Computed values

Formula & Space group & System & observed & Functional & Remark & Result \\
\hline
Cu2InAlO4 & No. 12 & - & - & EV93 & - & electron effective mass 0.53 m₀ \\
NiGeO3 & No. 148 & - & - & r²SCAN+rVV10 & doubtful & hole eff. mass (directional harmonic avg.) 4.254 m₀ \\
wolframite-type MgMoO4 & - & at 6 GPa & MgMoO4 (C2/m) at ambient pressure: refractive index = 1.84 (powder, at 589 nm, greatest principal value, grain immersion in white light) & r²SCAN+D3(BJ) & - & softest optical mode frequency at q = 0 (negative if unstable) 128.7 cm-1; one-third of the trace of the high-frequency dielectric tensor 4.579; n_avg (long-wavelength limit, mean over directions) 2.140 \\
Nb2Cu & No. 140 & - & - & HSE06 & - & softest optical mode frequency at q = 0 (negative if unstable) 60.46 cm-1 \\
SbAs2P9 & P1 & - & - & optB88-vdW & - & volume per atom 21.5 Å3/atom \\
Mg3Rh2Au & No. 65 & - & - & PBEsol & - & v_L (polycrystal) 4.848 km s⁻¹; polycrystalline transverse sound velocity 2.698 km s⁻¹; Debye characteristic temperature from elastic data 360.4 K \\
SrCaCdS3 & No. 15 & - & - & rev-vdW-DF2 & doubtful: it includes the strain energy of another functional's geometry & ΔE_f -1.72 eV per atom \\
Pt8Ga & No. 139 & - & - & HSE06 & - & ΔE_f -0.27 eV per atom \\
SrLaAgGe & No. 216 & - & - & PBEsol & - & ΔE_f -0.49 eV per atom \\
Ti3In & No. 139 & +2% uniaxial strain along [001], other dimensions held & - & LDA (VWN) & - & electronic DOS in a window of about ±0.2 eV centered on the Fermi energy 1.033 states/eV per atom; avg. Fermi velocity v_F 2.311 10⁵ m/s \\
Al2PSb & No. 156 & +1% biaxial strain in the (0001) plane & - & PBEsol on HSE06 bands with spin–orbit coupling & - & isotropic average of the electron mobility at T = 300 K 1659 cm²/(V s); electron mobility at 300 K averaged over directions in the strained plane 1833 cm²/(V s); electron drift mobility at 300 K, perpendicular to the strain plane 1310 cm²/(V s); Tr(μ_h)/3 at T = 300 K 546.4 cm²/(V s); 300 K average hole mobility in the plane of the applied strain 753.7 cm²/(V s); hole mobility perpendicular to the strained plane at 300 K 131.8 cm²/(V s) \\
NaAlPoTe & No. 46 & - & - & PBEsol & doubtful & hole eff. mass (directional harmonic avg.) 0.587 m₀ \\
ScPtP & F-43m & - & - & PBEsol & - & softest optical mode frequency at q = 0 (negative if unstable) 198.4 cm-1 \\
SrPb3O4 & No. 107 & - & - & PBEsol & doubtful: it relaxed to a cell whose proportions differ from the given one's by over 8% & volume per atom 19.7 Å3/atom \\
Ga3In2As4Sb & No. 8 & - & - & PBEsol & - & ΔE_f -0.21 eV per atom \\
HfPt2Ge3 & No. 6 & - & - & r2SCAN & - & volume per atom 19.2 Å3/atom \\
CoAl2 & P4/mmm & - & - & r2SCAN & - & electronic DOS in a window of about ±0.4 eV centered on the Fermi energy 0.393 states/eV per atom; frequency of the highest optical mode at Γ in the computed cell 417.5 cm-1 \\
MnHgCl2 & C2/m & - & - & HSE06 & doubtful: it relaxed to a cell whose proportions differ from the given one's by over 8% & hole eff. mass (directional harmonic avg.) 0.675 m₀; arithmetic mean of the Voigt and Reuss shear moduli 3.66 GPa; polycrystalline Young's modulus (Hill) 9.18 GPa; largest atomic spin magnetic moment 4.622 μ_B; Poisson's ratio (Hill) 0.255; v_L (polycrystal) 1.608 km s⁻¹ \\
SrSnTe2 & R-3m & - & - & PBEsol & - & volume per atom 34.1 Å3/atom \\
LaZr3 & No. 123 & - & - & r2SCAN & - & ΔE_f 0.12 eV per atom \\
LaRhPdAu & No. 47 & - & - & r2SCAN & - & calculated band gap E_g 0.00 eV \\
CaS2 & No. 71 & - & - & B3PW91 & - & calculated direct gap E_g,dir 3.232 eV \\
Ta2O5 & No. 65 & +3.6% shear strain between [100] and [010] & - & r2SCAN & - & E(ε) − E(0) 0.839 meV/atom; shear stress 0.558 GPa \\
Zr5C & No. 166 & - & - & PBEsol & - & ΔE_f -0.31 eV per atom \\
K2TlTaSe4 & No. 121 & -1.2% biaxial strain in the (001) plane & - & PET-OMat-S (machine-learned potential) & - & volume per atom 32.8 Å3/atom \\
Y2NBr3 & No. 12 & - & - & PBEsol & - & ΔE_f -2.02 eV per atom \\
K2Ti2F4BrCl3 & No. 107 & - & - & LDA & doubtful: it includes the strain energy of another functional's geometry & energy relative to the composition-weighted average of KTiF2Cl2 and KTiF2Br2 in their P4/mmm forms 2.260 meV/atom \\
PtB3 & No. 187 & - & - & LDA & - & calculated band gap E_g 0.00 eV \\
Y2HfTi3Ir4 & C222 & -1.6% uniaxial strain along [100] & - & r2SCAN & without LO-TO splitting & top zone-centre optical mode 332 cm-1 \\
MgCu2Se2 & No. 164 & - & - & PBEsol & without LO-TO splitting & top zone-centre optical mode 239 cm-1 \\
RbBe2F5 & C2 & +6.75% shear strain between [001] and [010] & - & PBEsol & - & E(ε) − E(0) 2.439 meV/atom; shear stress 0.825 GPa \\
Ta8Ag & I4/mmm & - & - & HSE03 & - & electronic DOS in a window of about ±0.2 eV centered on the Fermi energy 0.702 states/eV per atom \\